| Crystal | Symmetry | Case | Method | Remark | Result | measured |
|---|---|---|---|---|---|---|
| indium antimonide | - | - | PBE | - | average volume per atom 36 A^3/atom | volume = 33.98 Å³/atom (diffraction) |
| Sc2GaAl3N6 | Cm | - | PET-MAD-S 1.6+D3(BJ) (machine-learned potential) | - | formation energy from the elements -1.5 eV/atom | - |
| Ge2S5SbSc | - | freestanding sheet | PBE | - | lattice parameter a 3.840 Å; mean nearest-neighbour distance 2.650 Å; thickness between the outermost atoms 12.48 Å | - |
| Ge3Si | R-3m | +0.5% biaxial strain in the (0001) plane | Tersoff (force field) | - | lowest q = 0 optical phonon frequency ν_opt (minus sign if imaginary) 75.70 1/cm | - |
| tetragonal BaHfO6SnSr | #129 | - | MACE-MPA-0 (machine-learned potential) | - | Hill shear modulus 90.68 GPa; E_Hill 225.8 GPa; maximum zone-centre phonon frequency ω_max of the modelled cell 788.5 1/cm; energy per atom referenced to the F-43m atomic arrangement 17.35 meV atom⁻¹ | - |
| rhombohedral Bi2NaZn4 | #166 | lattice parameters set to NaAg4Bi2 values | PBEsol | - | mean nearest-neighbour distance 2.798 Å; mean radius of the first coordination shell around the zinc site 2.976 Å | - |
| HfZrSe4 | I-4m2 | +1.5% uniaxial strain along [001] | PBEsol | - | average strain perpendicular to the loading direction -0.092 % | - |
| tetragonal LuNiPtSi2 | #107 | - | PBEsol | - | formation energy from the elements -0.9 eV/atom | - |
| tetragonal GaH4Rb | #119 | [001]–[110] shear strain: +3% | PBEsol | - | computed VBM–CBM gap 3.7 eV | - |
| tetragonal O2PbSn | #99 | (001) plane strained biaxially by -1.5% | PBE+D3(BJ) | - | lowest q = 0 optical phonon frequency ν_opt (minus sign if imaginary) 99.03 1/cm | - |
| β-brass (CuZn) | #221 | - | WC | - | density of states within about 0.2 eV of the Fermi energy 0.245 states/eV per atom; Fermi velocity averaged over the Fermi surface 13.50 10⁵ m/s | - |
| trigonal cadmium tin nitride | #156 | at p = 3 GPa | PW91 | - | density of states within about 0.2 eV of the Fermi energy 0.177 states/eV per atom; Fermi velocity averaged over the Fermi surface 1.807 10⁵ m/s | - |
| Rb3NbO8 | I-42m | - | LDA | - | average electron effective mass 1.96 m₀ | - |
| trigonal NbO6SnZr | #156 | - | MACE-MPA-0 (machine-learned potential) | without LO-TO splitting | maximum zone-center phonon frequency (no LO-TO splitting) 609 1/cm | - |
| LaLuAl2O6 | P-3m1 | at 6 GPa | PET-OMat-S+D3(BJ) (machine-learned potential) | - | average volume per atom 12 A^3/atom | - |
| monoclinic MoN2Ti | #12 | (100) in-plane biaxial strain of +1.6%, no out-of-plane cell relaxation | PBEsol | - | mean nearest-neighbour distance 2.154 Å; minimum first-shell distance around N 2.140 Å; longest N–X distance (X = first-shell neighbor) 2.192 Å | - |